When the (151) Sc2Ir3Al surface (space group Cmmm) is calculated with PBEsol, the surface energy γ is 2.2 J/m².
When titanium nitride (TiN) is calculated with r2SCAN, the cell volume per atom is 9 A^3/atom. In the lab, it shows a volume of 9.49 Å³/atom (diffraction).
When tetragonal thallium indium ditelluride (space group I4/mcm) is calculated with r2SCAN, the lowest formation energy of an A_B + B_A antisite defect pair is 1.32 eV.
We ran r2SCAN on Sc4S3 (space group Cmmm) and found that its elongation of the equilibrium morphology is 1.08, its flatness of the equilibrium crystal shape is 1.01, its area fraction of the dominant facet family in the Wulff shape is 68 %, its ⟨γ⟩_Wulff is 0.74 J/m², its formation energy of a 5 nm nanoparticle is -1.678 eV per atom and its sphericity Ψ of the equilibrium particle shape is 0.81.
When MnCo5Ga2 (space group I4/mmm) is calculated with r2SCAN, the E_f is -0.1 eV per atom.
We ran r2SCAN+rVV10 on Tl4Sb (space group P4/mcc) and found that its E_f is 0.0 eV per atom.
When Sc3Co2Ga9 (space group Immm) is calculated with r2SCAN, the E_f is -0.5 eV per atom.
When orthorhombic lanthanum scandate (space group Pnma) is calculated with r2SCAN, the incompressibility is 167 GPa.
When the (11-21) surface of hexagonal Pd2Ge (space group P-62m) is calculated with RPBE, the ΔE_H (RPBE) is -0.318 eV, the CO adsorption energy (RPBE) is -1.12 eV and the ΔE_H* − ΔE_CO* from RPBE is 0.81 eV.
We ran r2SCAN on Ag16Zn8Si7O28(AsO4) (space group P1) and found that its density is 5.98 g/cm3, its E_compound − E_competing phases is 33 meV/atom, its E_coh is 4.40 eV per atom and its DOS(E_F) is 0.03 per eV per atom.
We ran r2SCAN+rVV10 on SrMg2Pt (space group Cmcm) and found that its magnetic moment is 0.0 μ_B/atom.
When the (100) As2TeSe2 surface (space group C2/m) is calculated with r2SCAN, the r2SCAN E_ads(CH4, molecular) is -0.07 eV.
We ran r2SCAN+rVV10 on MgCdGe2P4 (space group I-4) and found that its cell volume per atom is 22 A^3/atom.
When Hf9Mo4Co (space group P63/mmc) is calculated with r2SCAN+rVV10, the cell volume per atom is 19 A^3/atom.
When the (131) NbRe surface (space group Cmmm) is calculated with r2SCAN, the surface energy γ is 3.0 J/m².
We ran r2SCAN on InAlSb2 (space group I-42d) and found that its E_f is -0.3 eV per atom.
When the (110) surface of beta-Ta (space group P42/mnm) is calculated with PBEsol, the surface energy γ is 2.8 J/m². Experiment gives Ta (bcc, Im-3m) a mean surface energy of 2.8 J/m².
When Ca3PdPt8 (space group R3m) is calculated with r2SCAN+rVV10, the incompressibility is 163 GPa.
When potassium chromite (KCrO2) (space group P63/mmc) is calculated with r2SCAN+U, the cell volume per atom is 12 A^3/atom. When KCrO2 (R-3m) is measured, the volume is 11.97 Å³/atom (diffraction).
We ran r2SCAN on the (001) Ca3Ag3In8 surface (space group Immm) (remark: on (001), nearest to In) and found that its r2SCAN H2* dissociation barrier is 0.31 eV, its E_a(H2(g) dissociative adsorption, r2SCAN) is 0.222 eV, its H2 dissociated-state energy with the fragments next to each other (r2SCAN meta-GGA) is -0.27 eV and its energy of the H2 dissociation transition state with the r2SCAN functional is 0.22 eV.
When the (0001) In2HfI6 surface (space group R-3) is calculated with r2SCAN+rVV10, the electron affinity at the semilocal level is 3.86 eV and the ionisation energy I at the semilocal level is 5.84 eV.
When SnTe7S8O32 (space group P1) is calculated with HSE06, the calculated E_g^SOC is 3.72 eV, the density is 4.02 g/cm3 and the E_compound − E_competing phases is 118 meV/atom.
We ran HSE06 on Ba2La3Ti3NbO15 (space group P3c1) and found that its calculated minimum vertical gap between the valence and conduction bands is 4.34 eV.
When the (112) orthorhombic ScRuSi surface is calculated with r2SCAN, the WF is 4.1 eV.